Task: estimate the SevenNet-0 (machine-learned potential) result for RuPtO4 (space group Cmmm) (+2.4% biaxial strain in the (001) plane).
Answer: atomic volume 11.3 A^3/atom

Q: What does DFT (r2SCAN) give for RbAuO<sub>2</sub> (space group #63)?
A: The atomic volume is 21.6 A^3/atom.
As measured, it has a volume of 20.89 Å³/atom (diffraction).

Q: What does hybrid DFT (HSE06) give for FeCo<sub>4</sub>Ge<sub>3</sub> (space group #123)?
A: The atomic volume is 12.1 A^3/atom.

Q: What does DFT-LDA give for Al2Ga2TeSSe4 (space group Pm)?
A: The atomic volume is 22.8 A^3/atom.

Task: estimate the r²SCAN-L result for ScPt<sub>8</sub> (space group #139).
Answer: atomic volume 15.9 A^3/atom

Task: estimate the DFT (PBEsol) result for CuPt (space group #123).
Answer: atomic volume 13.3 A^3/atom

Task: estimate the r²SCAN+rVV10 result for Zr<sub>2</sub>RhGe (space group #11).
Answer: atomic volume 18.7 A^3/atom

Task: estimate the hybrid DFT (HSE06) result for SrRhCoAs2 (space group I-4m2).
Answer: atomic volume 18.6 A^3/atom

Q: What does hybrid DFT (HSE06) give for Cu2CdGeTe4 (space group I-42m) (at 2 GPa)?
A: The atomic volume is 27.8 A^3/atom.

Task: estimate the vdW-DF3-opt2 result for BaPbCu<sub>4</sub>O<sub>6</sub> (space group #12).
Answer: atomic volume 14.3 A^3/atom

Q: What does DFT (PBEsol) give for Pt<sub>2</sub>AuZn<sub>3</sub> (space group #123) (under 3 GPa pressure)?
A: The atomic volume is 14.2 A^3/atom.

Task: estimate the DFT (PBEsol) result for Ti<sub>2</sub>MnIn (space group #65) (remark: doubtful: it relaxed to a cell whose proportions differ from the given one's by over 8%).
Answer: atomic volume 15.6 A^3/atom

Q: What does DFT (r2SCAN) give for silver aluminate (AgAlO<sub>2</sub>) (space group #122)?
A: The atomic volume is 12.7 A^3/atom.
As measured, AgAlO2 (P63/mmc) has a volume of 11.09 Å³/atom (diffraction).

Task: estimate the DFT (r2SCAN) result for Pd<sub>5</sub>AuIn<sub>2</sub> (space group #139).
Answer: atomic volume 16.3 A^3/atom

Q: What does N12 give for Sn<sub>4</sub>STe<sub>3</sub> (space group #166)?
A: The atomic volume is 29.3 A^3/atom.

Q: What does optPBE-vdW give for Ga2Te3 (space group I41md) (+0.75% biaxial strain in the (001) plane)?
A: The atomic volume is 37.0 A^3/atom.

Task: estimate the DFT (PBEsol) result for Ti6In2N (space group P4/mmm).
Answer: atomic volume 15.7 A^3/atom

Q: What does DFT (r2SCAN) give for Co<sub>2</sub>PtNi (space group #139) (-2% equibiaxial strain in (100))?
A: The atomic volume is 12.0 A^3/atom.

Q: What does PET-OMat-S (machine-learned potential) give for gallium(III) sulfide (Ga<sub>2</sub>S<sub>3</sub>) (space group #109)?
A: The atomic volume is 25.4 A^3/atom.
As measured, Ga2S3 (Cc) has a volume of 21.34 Å³/atom (294 K, diffraction).

Task: estimate the hybrid DFT (HSE06) result for Cu<sub>8</sub>SnSi (space group #83).
Answer: atomic volume 12.9 A^3/atom

Task: estimate the DFT (r2SCAN) result for Zr<sub>6</sub>Ta<sub>3</sub>Ir<sub>2</sub>Rh (space group #65).
Answer: atomic volume 19.0 A^3/atom

Q: What does DFT (r2SCAN) give for Cu<sub>7</sub>Co (space group #225) (remark: not the ground state)?
A: The atomic volume is 11.5 A^3/atom.

Task: estimate the DFT (PBEsol) result for Zr<sub>3</sub>PdCu<sub>2</sub>Al<sub>3</sub> (space group #189).
Answer: atomic volume 16.6 A^3/atom

Q: What does DFT-LDA give for zinc silicon nitride (ZnSiN<sub>2</sub>) (space group #160)?
A: The atomic volume is 10.2 A^3/atom.